Calculations on sulphur (S) (P3₂21) (pressurized to 0.5 GPa) with HSE06+D3 yield a volume change of -6.523 %.
With HSE06, we obtain for Nb₃Ir₃Ge₂Si (P-62m) a computed band gap E_g of 0.00 eV.
With LDA, we obtain for platinum monoxide (PtO) (P6₃mc) a computed band gap E_g of 0.00 eV. Measurements on PtO (phase not stated) find a band gap of 1.3 eV (anodic passive film on the metal).
Calculations on InGa₃Se₄Te₂ (Cm) with r²SCAN yield a computed band gap E_g of 0.95 eV.
Calculations on RhPd₈ (I4/mmm) with vdW-DF-cx yield an electronic density of states near the Fermi level (within about 0.2 eV) of 2.222 states/eV per atom.
With DD-PBE0, we obtain for Ag₂B₂S₃Se (C2) (ordering with C2 symmetry, 46% of pairs unlike) (remark: doubtful: a label or description may not fit the structure that was computed) a computed band gap E_g of 2.60 eV.
With GFN1-xTB (tight binding), we obtain for SiGe (P3m1) an atomic volume of 23.2 Å3/atom.
Calculations on Zr₄HfSiN₂ (P-6m2) ((0001) in-plane biaxial strain of +1.2%) with r2SCAN+SOC yield an electronic density of states near the Fermi level (within about 0.2 eV) of 0.589 states/eV per atom, an E(ε) − E(0) of 4.300 meV per atom and a mean in-plane stress σ_∥ (positive = tensile) of 3.356 GPa.
With r²SCAN, we obtain for Mn₂Ti₂CSi₂ (I4/mmm) (fixed Mn₂Zr₂CSi₂ cell) (remark: doubtful) an arithmetic mean of the Voigt and Reuss shear moduli of 78.48 GPa, a Young's modulus (Voigt–Reuss–Hill average) of 189.3 GPa, an elastic stiffness coefficient c11 of 274.4 GPa, an elastic stiffness coefficient c12 of 67.36 GPa, an elastic stiffness coefficient c13 of 24.01 GPa and an elastic stiffness coefficient c33 of 206.1 GPa.
With HSE06, we obtain for Pb₄CdS₃Se₂ (R3m) ((11-20) in-plane biaxial strain of -0.75%) a length of lattice vector c of 51.10 Å, a volumetric mass density of 7.612 g cm⁻³, a mean nearest-neighbor separation of 2.905 Å, a shortest bond length from Cd to its first coordination sphere of 2.749 Å, a maximum distance from Cd to its first-shell neighbors of 2.889 Å and a strain along the (11-20) plane normal of 0.797 %.
With r²SCAN, we obtain for manganese monoxide (MnO) (R-3m) ((0001) in-plane biaxial strain of -2.4%) a net spin moment of 0.00 μB/atom.
With PBEsol, we obtain for CaAgAl₄Ge₂ (R-3m) an atomic volume of 20.1 Å3/atom.
Calculations on IrPtGe2Si2 (R-3m) with PBEsol yield a formation enthalpy of -0.40 eV per atom.
Calculations on HfZr₃Sn₂As₂ (P3m1) with r²SCAN yield a formation enthalpy of -0.86 eV per atom.
Calculations on CsMg₃ZnPAs₂ (Pmm2) with GAM yield an electron effective mass m* of 0.20 mₑ.
Calculations on beta-LiVPO₅ with HSE03 yield a net spin moment of 0.12 μB/atom.
With GW (G0W0 from PBEsol), we obtain for CuAu-type InGaP₂ a computed E_g (direct) of 1.597 eV. Experiment gives InGaP2 (alloy, F-43m) a band gap of 1.9 eV (295 K).
Calculations on Lu₃Ru₂Pt (P4/mmm) with MACE-MPA-0 (machine-learned potential) yield an elastic stiffness coefficient c44 of 39.10 GPa, a polycrystalline Poisson's ratio ν (Hill average) of 0.318, a longitudinal acoustic velocity (polycrystalline average) of 3.765 km s⁻¹, a polycrystalline shear wave velocity of 1.946 km s⁻¹ and a Debye temperature derived from elastic moduli of 244.0 K.
With PBEsol, we obtain for Mn₂Co₂₁B₆ (Fm-3m) ((001) in-plane biaxial strain of -0.75%) a net spin moment of 0.83 μB/atom.
With PBEsol+DMFT, we obtain for YRu₂NiGa₄ (R-3m) (fixed YCo₂NiGa₄ cell) a largest lasting magnetic moment of any d shell in the paramagnetic regime of 0.048 μB, a max. d-shell μ_inst of 1.425 μB and a mass enhancement factor of 1.110.
Calculations on WRh₂Ga (I4/mmm) with r²SCAN yield an atomic volume of 14.3 Å3/atom.
With HSEsol, we obtain for Al₃Sb₂As (Cmcm) (+2.4% uniaxial deformation along [001]) an electronic density of states near the Fermi level (within about 0.4 eV) of 0.279 states/eV per atom.
With HSE06, we obtain for GaNBr (C2/m) a computed E_g (direct) of 3.303 eV and a m_h* (harmonic average over directions) of 0.566 mₑ.
Calculations on Rb₂RuF₆ (P-3m1) with CHGNet 0.3.0 (machine-learned potential) yield an arithmetic mean of the Voigt and Reuss shear moduli of 10.68 GPa, a Young's modulus (Voigt–Reuss–Hill average) of 27.93 GPa, an elastic stiffness coefficient c11 of 39.21 GPa, an elastic stiffness coefficient c12 of 17.36 GPa, an elastic stiffness coefficient c13 of 17.38 GPa and an elastic stiffness coefficient c33 of 34.82 GPa.
With r²SCAN, we obtain for Cs₂SnCl₂At₂ (I4/mmm) a bulk modulus of 15 GPa.
With LDA, we obtain for C₆H₁₄O₅ (C2) (pressurized to 6 GPa) (remark: doubtful) a m_h* (harmonic average over directions) of 1.889 mₑ.
Calculations on Mn₂CuNiSe₄ (P-42m) with MACE-MPA-0 (machine-learned potential) yield a min. optical phonon freq. at Γ (imag. as negative) of -34.02 cm⁻¹.
Calculations on IrNiCu₃Al₅ (Cm) with OFR2 (remark: doubtful: it includes the strain energy of another functional's geometry) yield a formation enthalpy of -0.44 eV per atom.
With r²SCAN, we obtain for NiAuCuIn (F-43m) a lattice parameter along the a axis of 6.181 Å, a volumetric mass density of 12.21 g cm⁻³ and a mean nearest-neighbor separation of 2.677 Å.
With HSE06, we obtain for TaPt2Ni (I4/mmm) an electronic density of states near the Fermi level (within about 0.2 eV) of 0.304 states/eV per atom, a mean Fermi velocity ⟨v_F⟩ of 6.767 10⁵ m/s, an arithmetic mean of the Voigt and Reuss shear moduli of 123.4 GPa, a Young's modulus (Voigt–Reuss–Hill average) of 322.9 GPa, a relative energy vs. the Pmmn polymorph of 1.36 meV per atom and a polycrystalline Poisson's ratio ν (Hill average) of 0.308.
With PBEsol, we obtain for MnAuNiAl (Pmmm) (remark: not the ground state) a net spin moment of 0.84 μB/atom.
Calculations on Hg₆SSe₂Te₃ (Pmm2) with r²SCAN yield a formation enthalpy of -0.20 eV per atom.